DFT results

According to PBEsol, Ir5CoAl4 (space group P4/mmm, No. 123) (20 GPa) has a length of lattice vector a of 2.906 Å, a c-axis lattice parameter of 14.63 Å, a density of 15.16 g cm⁻³, a mean NN distance of 2.506 Å, a shortest Al nearest-neighbour distance of 2.489 Å and a longest Al–X distance (X = first-shell neighbor) of 2.965 Å.
According to PBEsol, FeCo2PdNi4 (space group P-4m2, No. 115) has a length of lattice vector a of 3.549 Å, a c-axis lattice parameter of 7.027 Å, a density of 9.661 g cm⁻³ and a mean NN distance of 2.464 Å.
At the HSE06 level, wurtzite magnesium telluride shows a length of lattice vector a of 4.573 Å, a c-axis lattice parameter of 7.441 Å, a density of 3.744 g cm⁻³, a mean NN distance of 2.795 Å, a shortest Mg nearest-neighbour distance of 2.795 Å and a longest Mg–X distance (X = first-shell neighbor) of 2.801 Å. Measurements on it find a = 4.53, c = 7.35 Å (wurtzite) and a density of 3.86 g/cm³ (wurtzite, calculated density).
At the HSE06 level, Al8PAs5Sb2 (space group R3m, No. 160) shows a length of lattice vector a of 4.080 Å, a c-axis lattice parameter of 80.14 Å, a density of 3.728 g cm⁻³, a mean NN distance of 2.466 Å, a shortest As nearest-neighbour distance of 2.455 Å and a longest As–X distance (X = first-shell neighbor) of 2.485 Å.
At the HSE06 level, BaMgSeSO8 (space group R3) (at 7.5 GPa) shows a length of lattice vector a of 4.853 Å, a c-axis lattice parameter of 21.19 Å, a density of 4.617 g cm⁻³, a mean NN distance of 1.693 Å, a shortest Se nearest-neighbour distance of 1.628 Å and a longest Se–X distance (X = first-shell neighbor) of 1.640 Å.
At the r2SCAN+rVV10 level, Cr2OSBr2 (space group Pmmn) (at 1 GPa) shows a length of lattice vector a of 3.369 Å, a unit-cell parameter b of 4.435 Å, a c-axis lattice parameter of 15.70 Å, a density of 4.415 g cm⁻³, a mean NN distance of 2.276 Å and a shortest Cr nearest-neighbour distance of 2.092 Å.
At the r²SCAN level, V2Pt3 (space group Immm, No. 71) (+3% biaxial strain parallel to (100)) shows a length of lattice vector a of 2.672 Å, a unit-cell parameter b of 3.941 Å, a c-axis lattice parameter of 14.24 Å, a density of 15.22 g cm⁻³, a mean NN distance of 2.672 Å and a shortest Pt nearest-neighbour distance of 2.672 Å.
At the r²SCAN level, SiGe7 (space group P-4m2) (at 1.5 GPa) shows a length of lattice vector a of 3.966 Å, a c-axis lattice parameter of 11.19 Å, a density of 5.061 g cm⁻³, a mean NN distance of 2.422 Å, a shortest Ge nearest-neighbour distance of 2.400 Å and a longest Ge–X distance (X = first-shell neighbor) of 2.438 Å.
At the rVV10 level, C18H10F3NO6S4 (space group P-1, No. 2) (2 GPa) shows a length of lattice vector a of 7.715 Å, a unit-cell parameter b of 7.671 Å, a c-axis lattice parameter of 16.14 Å, a density of 1.990 g cm⁻³, a mean NN distance of 1.279 Å and a shortest F nearest-neighbour distance of 1.362 Å. As measured, C18H10F3NO6S4 (P-1) has a = 7.893, b = 8.096, c = 16.569 Å (single crystal, 300 K, single-crystal X-ray diffraction, on the paper's own axes).
According to PBEsol, Pd6NiAg (space group P4/mmm, No. 123) ([001] axis strained uniaxially by +1%) has a length of lattice vector a of 3.845 Å, a c-axis lattice parameter of 7.756 Å, a density of 11.66 g cm⁻³, a mean NN distance of 2.684 Å, a shortest Ni nearest-neighbour distance of 2.673 Å and a longest Ni–X distance (X = first-shell neighbor) of 2.719 Å.
At the HSE06 level, CuZn2P2O8 (space group P-1, No. 2) shows a length of lattice vector a of 4.881 Å, a unit-cell parameter b of 5.236 Å, a c-axis lattice parameter of 6.526 Å, a density of 4.361 g cm⁻³, a mean NN distance of 1.629 Å and a shortest O nearest-neighbour distance of 1.511 Å.
According to r²SCAN, Ti4MoSi3 (space group Cmmm, No. 65) (2 GPa) has a length of lattice vector a of 5.622 Å, a unit-cell parameter b of 11.59 Å, a c-axis lattice parameter of 3.583 Å, a density of 5.285 g cm⁻³ and a mean NN distance of 2.658 Å.